Simulation summary

Pd₂InGa in P2₁ | r²SCAN | density 10.07 g/cm³ | energy above competing phases 22 meV/atom | cohesive energy 3.95 eV/atom | states at Fermi level 0.31 per eV per atom
Na2Gd2HgO5 in P21/m | r²SCAN | largest atomic moment 6.85 μB | magnetisation 0.00 T | lead of parallel spins over the best other order -4 meV per magnetic atom
Ca(OH)₂·3H₂O in P1 | r2SCAN+D3 | calculated least direct gap 5.30 eV
Rb2KIrO6 in I4/m | r²SCAN | energy of formation -1.11 eV/atom
Na₄La₂(CO₃)₅ in Cmc2₁ | HSE | energy of formation -2.14 eV/atom
Mg2PtO4 in Cmmm | r²SCAN | net moment 0.00 μB/atom
Tl₃AgCr₄O₁₄ in C2/c | r2SCAN+rVV10 | shear modulus 15 GPa | Young's modulus 39 GPa
O3-sodium ferrite | r2SCANh | volume 10.5 Å³/atom; vs expt.: NaFeO2 (Pna21): volume 13.60 Å³/atom (diffraction)
NaBiHf₂O₆ in R3 | HSE | energy of formation -2.70 eV/atom
TaTeSe in P63mc | r2SCAN+D4 | volume 25.3 Å³/atom
KMnBr₃ in Pnma | r2SCAN+U (remark: the magnetic order is undecided) | net moment 0.00 μB/atom
NiHfF₆ in R-3 | r2SCAN+U | bulk modulus 15 GPa
Te₃O₈ in C2 | HSE06 under pressure (with r2SCAN's cells and pressures) | HSE06 gap's slope with the logarithm of the volume -7.45 eV | least direct HSE06 gap's slope with the logarithm of the volume -6.15 eV
BaPtTe in F-43m | GGA-PBE | volume 30.6 Å³/atom
Mg2NBr in P4/nmm | r²SCAN | density 3.34 g/cm³ | cohesive energy 3.45 eV/atom
YIn in Cmcm | r²SCAN | calculated band gap 0.00 eV